* rhombohedral ordered In0.5Ga0.5AlO3 [R3, #146], +1.2% uniaxial deformation along [0001]: SevenNet-l3i5 (machine-learned potential) energy relative to the unstrained structure 1.183 meV atom⁻¹, applied uniaxial stress (σ > 0 for tension) 3.183 GPa
* α-beryllium chloride [Ibam, #72], ε_biax = +2.4% in the (001) plane: rVV10 cell volume per atom 22.4 Å³ per atom; vs expt.: unstrained BeCl2 (Ibam): volume 22.58 Å³/atom (diffraction)
* monoclinic ZrGeSi2O8 [P2/m, #10], (100) biaxial strain, ε∥ = +2%, ε⊥ = 0: PBE hole conductivity effective mass (directional harmonic mean) 1.726 m0, energy relative to the unstrained structure 13.05 meV atom⁻¹, direction-averaged in-plane stress σip (positive for tension) 10.51 GPa
* C15 MgZn2 [Fd-3m, #227]: rVV10 E_form -0.11 eV atom⁻¹; vs expt.: MgZn2 (P63/mmc): formation enthalpy -32.7 kJ/mol (298 K, tin solution calorimetry)
* orthorhombic SiO2 (silica) [Ima2, #46], -0.75% uniaxial deformation along [100]: PBEsol energy relative to the unstrained structure 0.028 meV atom⁻¹, applied uniaxial stress (σ > 0 for tension) -0.087 GPa
* rhombohedral ordered Mg0.5Cd0.5Al0.5Ga1.5O4 [R3m, #160]: PBEsol density 5.525 g/cc, mean NN distance 1.970 Å, lattice parameter a 5.997 Å, lattice constant c 14.50 Å, mean distance d_avg of the 6 nearest atoms from the Al site 1.943 Å
* monoclinic ordered Al0.5Ga0.5As [Cm, #8]: GFN1-xTB (tight binding) cell volume per atom 22.8 Å³ per atom
* trigonal TaSiC2 [P3m1, #156]: PET-OMAD-S (machine-learned potential) (remark: without LO-TO splitting) top zone-centre optical mode 828 cm-1
* trigonal ordered Sc0.5Ga0.5N [P3m1, #156]: PET-MAD-S 1.6 (machine-learned potential) E_form -1.24 eV atom⁻¹
* monoclinic ordered YIn1.5Al0.5N3 [Cm, #8]: mBJ computed electronic band gap 1.43 eV
* Mo3VS7Se [P3m1], -1% biaxial strain in the (0001) plane: rev-vdW-DF2 lattice parameter a 3.152 Å, lattice constant c 24.68 Å, density 5.024 g/cc, mean NN distance 2.399 Å, shortest Se–X distance (X in the first shell) 2.521 Å, d_max from Se to its first coordination shell 2.521 Å
* rhombohedral ordered CdS0.6Se0.4 [R3m, #160]: PBEsol hole conductivity effective mass (directional harmonic mean) 0.213 m0